compound & symmetry & system & functional & volume [Å³ per atom] & measured \\
\hline
hcp Co & - & -0.8% biaxial strain in the (0001) plane & PBEsol & 10 & unstrained Co (P63/mmc): volume 11.07 Å³/atom (diffraction) \\
cubic spinel Ge$_{3}$N$_{4}$ & - & +1.5% uniaxial strain along [001] & PBEsol & 10 & - \\
hafnium platinum silicide HfPtSi & Pnma, #62 & - & r2SCAN & 16 & volume 15.91 Å³/atom (diffraction) \\
rocksalt ScP & Fm-3m, #225 & - & r2SCAN+SOC & 19 & volume 18.74 Å³/atom (diffraction) \\
tantalum niobium carbide Ta$_{2}$Nb$_{3}$C$_{5}$ & R-3m, #166 & - & PET-OMat-S (machine-learned potential) & 11 & - \\
ordered In0.25Ga0.25Al0.5N & #156 & - & PET-OMAD-S (machine-learned potential) & 12 & - \\
In$_{2}$Tl$_{2}$IClBr$_{2}$ & P4mm, #99 & - & PET-OMat-S (machine-learned potential) & 35 & - \\
ZrTa2Si2Ge & Cmmm & at 15 GPa & PBE & 16 & - \\
Ru$_{4}$Ge$_{3}$Si & R3, #146 & -2.25% biaxial strain in the (0001) plane & SevenNet-0+D3(BJ) (machine-learned potential) & 13 & - \\
ilmenite-type MgGeO$_{3}$ & - & - & PBE+D3(BJ) & 10 & volume 9.67 Å³/atom (diffraction) \\
SnPbZrTiO6 & Imm2 & +2.4% biaxial strain in the (001) plane & PBEsol & 14 & - \\
vanadium hafnium tantalum carbide V$_{2}$HfTa$_{2}$C$_{5}$ & Immm, #71 & - & PBEsol & 10 & - \\